When the Y_Zr defect in ZrGe2O6 [No. 15] (substitution level 1/4) is calculated with r²SCAN, the lattice constant a is 10.35 Å, the lattice constant b is 9.428 Å, the lattice constant c is 5.667 Å, the mean distance from the doped site to its 6 nearest neighbours is 2.251 Å and the change in volume per atom is 2.019 %. We ran GGA-PBEsol on Sc4RhPd2Au [No. 166] and found that its density of states within about 0.4 eV of the Fermi level is 0.662 states/eV per atom. We ran vdW-DF2 on In5Ga3Se5S3 [No. 156] and found that its calculated widest gap near the Fermi level is 0.417 eV and its calculated gap between filled and empty levels is 0.417 eV. We ran SevenNet-0 (machine-learned potential) on the Sb_Rh defect in MgRhF6 [No. 148] (substitution level 1/4) and found that its substitution energy is -4.60 eV. We ran r²SCAN on the Nb5Cu (110) surface [No. 123] (7.0 Å slab) and found that its mean distance to the nearest neighbour is 2.740 Å, its distance between the film's outermost nuclei is 4.608 Å and its shortest distance between two atoms is 2.701 Å. We ran r²SCAN+D3(BJ) on a neutral As vacancy (next to 3 Hf and 3 Sr) in SrHf3As4 [P63/mmc] (48-atom cell) and found that its density of states within about 0.4 eV of the Fermi level is 0.348 states/eV per atom. We ran r²SCAN+D3(BJ)-ATM on the Cs3H2F (001) surface [No. 71] (13.0 Å slab) and found that its ionization potential is 3.10 eV. When InNiGe [No. 216] is calculated with vdW-DF3-opt2, the density of states within about 0.2 eV of the Fermi level is 0.347 states/eV per atom and the mean Fermi velocity is 9.019 10⁵ m/s. When HfGe [Cmcm] is calculated with MS-PBEl, the density of states within about 0.2 eV of the Fermi level is 0.326 states/eV per atom and the mean Fermi velocity is 4.682 10⁵ m/s. We ran PET-OMat-S (machine-learned potential) on ScZrNi4Al2 [No. 187] and found that its shear modulus (Hill average) is 56.65 GPa, its Young's modulus (Hill average) is 148.7 GPa, its elastic constant C11 is 220.1 GPa, its elastic constant C12 is 103.4 GPa, its elastic constant C13 is 85.74 GPa and its elastic constant C33 is 203.9 GPa. When Fe3Sn [No. 221] is calculated with r²SCAN, the net magnetic moment is 1.98 μB per atom. Experiment gives Fe3Sn (P63/mmc) a net moment of 1.7 μB/atom (at 2 K, by SQUID magnetometry, on a single crystal). When the Na_Si defect in CsCl-type RuSi [No. 221] (substitution level 1/16) is calculated with r²SCAN (remark: doubtful), the density of states within about 0.4 eV of the Fermi level is 0.206 states/eV per atom. We ran r²SCAN on the (100) surface of CsAsF4 [C2] (11.4 Å film) and found that its electron affinity is 1.84 eV. We ran r²SCAN on the Fe_Si defect in Ti5Si3 [No. 193] (substitution level 1/12) and found that its lattice constant a is 7.430 Å, its lattice constant c is 5.123 Å, its mean distance from the doped site to its 11 nearest neighbours is 2.652 Å and its change in volume per atom is -0.381 %. When the IrPt3Sb8 (0001) surface [No. 148] (11.2 Å slab) is calculated with r²SCAN (remark: doubtful), the density of states within about 0.2 eV of the Fermi level is 0.439 states/eV per atom. When the VWPd4 (101) surface [No. 123] (10.6 Å slab) is calculated with GGA-PBEsol, the net magnetic moment is 0.06 μB per atom. We ran r²SCAN on Cd substituting for Ag (14-fold site) in Mg4Au2Ag3 [P-3m1] (1 in 12) and found that its substitution energy is -0.05 eV. We ran MACE-MPA-0 (machine-learned potential) on KTl2TaSe4 [No. 121] and found that its bulk modulus is 19 GPa. When the Pd_Co defect in CsCl-type CoGa (substitution level 1/16) is calculated with r²SCAN (remark: doubtful: the cells may be in different spin or electronic states, so their differences needn't come from the stated change), the change in volume per atom is 2.856 %. We ran r²SCAN on Pd5HgSe [P4/mmm] and found that its density of states within about 0.4 eV of the Fermi level is 0.351 states/eV per atom. When the CaPd2InGa (100) surface [No. 129] (4.3 Å slab) is calculated with HSEsol (remark: doubtful: it includes the strain energy of another functional's geometry), the surface energy is 1.02 J/m². We ran rMS-RPBEl on Ag substituting for Pt (next to 3 Co, 7 Ni and 2 Pt) in Co2Pt3Ni4 [C2/m] (1 in 12) (remark: doubtful: it includes the strain energy of another functional's geometry) and found that its substitution energy is 1.15 eV. We ran HSE on Sn substituting for I (site 3 of 4) in BaPdI4O12 [P1] (12.5% Sn) (remark: doubtful: the cell isn't fully relaxed) and found that its calculated widest gap near the Fermi level is 1.872 eV, its calculated gap between filled and empty levels is 1.872 eV, its net spin moment of the cell is 1 μB and its largest spin moment on one atom is 0.417 μB. As measured, undoped BaPdI4O12 (P1) has a band gap of 1.97 eV (UV-vis diffuse reflectance). We ran PET-MAD-S 1.6+D3(BJ) (machine-learned potential) on the Al_In defect in Y2ScInN4 [No. 160] (substitution level 1/4) and found that its substitution energy is -1.75 eV.